Simulation summary

Formula; Space group; Case; Theory; Remark; Volume [Å³/atom]; expt.
AgCdSeF; P4/nmm; -; N12; -; 17.3; -
LiSr2NSe; P4/mmm; -; DFT-LDA; -; 20.5; -
BaSr3Sb2O; I4mm; -; r²SCAN; -; 32.1; -
ZnWO4; P2/c; -; SevenNet-0 (machine-learned potential); -; 11.6; volume 11.03 Å³/atom (diffraction)
BeMg3S2Te2; R3m; -; HSEsol; -; 24.7; -
4H-germanium; -; P63/mmc symmetry prior to optimization; r²SCAN; -; 22.8; Ge (Fd-3m): volume 22.63 Å³/atom (diffraction)
Sc2Zr3Zn2; R3m; -; HISS; -; 20.9; -
chalcopyrite silver aluminum telluride; -; under an applied pressure of 4 GPa; r²SCAN; -; 28.6; AgAlTe2 (I-42d) at ambient pressure: volume 29.31 Å³/atom (diffraction)
TiW2Co; Imm2; -; EAM (force field); -; 15.4; -
InB2P2Sb; P3m1; -; HSE; -; 18.1; -
NiAgTe; P4/nmm; -; r2SCAN+rVV10; -; 18.3; -
alpha′-Ag3In; Pm-3m; -0.5% uniaxial strain along [111]; HSE; doubtful: the k-mesh, or the interpolation on it, may be too coarse; 18.6; unstrained Ag3In (Pm-3m): volume 17.79 Å³/atom (diffraction)
sulfur trioxide (SO3); P21/c; -; rVV10; -; 13.2; volume 13.78 Å³/atom (diffraction)
CaAl2Si2-type BaCd2As2; -; -; mBEEF; -; 27.9; -
ScCd3AlO6; R3m; at 12 GPa; r²SCAN; -; 12.4; -
MgHg5Se4Te2; P3m1; -; PBEsol+D3; -; 28.9; -
TiPdAg2; Pmmn; -; MACE-MPA-0 (machine-learned potential); -; 16.7; -
RbK2H2F; I4/mmm; under biaxial strain of +1.5% in the (001) plane; r²SCAN; -; 22.9; -
Sn7Ge6Pb3; Pm; -; HSE; -; 31.4; -
ordered Ga0.5Al0.5P; P-4m2; under an applied pressure of 6 GPa; TM; -; 19.0; -
Ga4AlP2As3; R3m; under biaxial strain of -1.5% in the (0001) plane; r²SCAN; -; 21.3; -
BaSr2Tl3S3Cl3; Cm; under biaxial strain of +1% in the (001) plane; r²SCAN; -; 32.7; -
CaSr2As2; P-3m1; -; DFT-LDA; -; 29.0; -
27R-silicon carbide; -; +3% uniaxial strain parallel to [1-100]; MACE-MPA-0 (machine-learned potential); -; 10.8; unstrained SiC (27-layer polytype, R3m): volume 10.34 Å³/atom (diffraction)